{"formula": "CdZnO2", "sg": "Cm", "case": "started as Cm (form 1)", "xc": "HSE06", "calculated min. direct gap [eV]": 1.550}
{"formula": "willemite-II Si3N4", "sg": "I-43d", "case": "+3% biaxial strain in the (001) plane", "xc": "GFN1-xTB (tight binding)", "CBM effective mass [m_0]": 0.72, "lab value": "Si3N4 (amorphous): electron mass = 0.5 m_e (film, approximate value)"}
{"formula": "InAgSi2O6", "sg": "I-42m", "xc": "r2SCAN", "formation energy per atom [eV per atom]": -1.93}
{"formula": "NbNi", "sg": "P4/nmm", "case": "at 7.5 GPa", "xc": "PBEsol", "mean atomic volume [Å3/atom]": 13.6}
{"formula": "ZrTaCu2", "sg": "P4mm", "case": "(001) plane strained biaxially by +1%", "xc": "PBEsol", "N(E) within ~0.4 eV of EF [states/eV per atom]": 0.897, "strain energy Es [meV per atom]": 1.030, "mean in-plane stress (negative in compression) [GPa]": 0.776}
{"formula": "Y3Sc3InN7", "sg": "R3m", "xc": "PBE", "calculated band-gap energy [eV]": 0.30}
{"formula": "hafnium(IV) nitride", "sg": "Fd-3m", "xc": "WC", "mean atomic volume [Å3/atom]": 13.1, "lab value": "Hf3N4 (I-43d): volume = 10.75 Å³/atom (diffraction)"}
{"formula": "GaGe", "sg": "P63/mmc", "xc": "AM05", "N(E) within ~0.2 eV of EF [states/eV per atom]": 0.434, "⟨vF⟩ [10⁵ m/s]": 11.70}
{"formula": "WMoO6", "sg": "P4/mmm", "case": "at p = 5 GPa", "xc": "PBEsol", "lattice parameter a [Å]": 3.767, "cell length c [Å]": 7.534, "density [g/cc]": 5.835, "avg. NN distance rNN [Å]": 1.882, "minimum first-shell coordination distance d_min of Mo [Å]": 1.879, "largest Mo–ligand distance in the first coordination shell [Å]": 1.884}
{"formula": "AlBNP", "sg": "P3m1", "xc": "SevenNet-0 (machine-learned potential)", "second-order elastic constant C44 [GPa]": 33.17, "Poisson's ratio (Voigt–Reuss–Hill average)": 0.349, "longitudinal sound speed in the polycrystalline material [km/s]": 7.803, "isotropic aggregate VS [km/s]": 3.757, "Debye temperature from elastic constants [K]": 555.3}
{"formula": "ScLi2", "sg": "I4/mmm", "xc": "PBEsol", "minimum optical phonon frequency ω_min at the Γ point (imaginary modes negative) [cm^-1]": 236.3}
{"formula": "Mo2PtAg", "sg": "Pmm2", "case": "ε_[001] = -1%, uniaxial", "xc": "PET-OMAD-S (machine-learned potential)", "mean atomic volume [Å3/atom]": 15.2}
{"formula": "bridgmanite (magnesium metasilicate)", "xc": "LDA", "CBM effective mass [m_0]": 0.44}
{"formula": "Sc2Pb2S5", "case": "2D form", "xc": "LDA", "EA [eV]": 5.87}
{"formula": "SnGeO4", "sg": "P21/c", "case": "(001) plane strained biaxially by -0.8%", "xc": "PBEsol", "largest Ge–ligand distance in the first coordination shell [Å]": 1.964, "out-of-plane strain ε⊥ for the (001) orientation [%]": 0.619}
{"formula": "CdMnSe2", "sg": "R-3m", "case": "+2.4% biaxial (0001) strain at constant perpendicular cell length", "xc": "PBEsol", "N(E) within ~0.4 eV of EF [states/eV per atom]": 0.158, "highest spin magnetic moment among all atomic sites [Bohr magnetons]": 4.239, "strain energy Es [meV per atom]": 10.77, "mean in-plane stress (negative in compression) [GPa]": 3.462}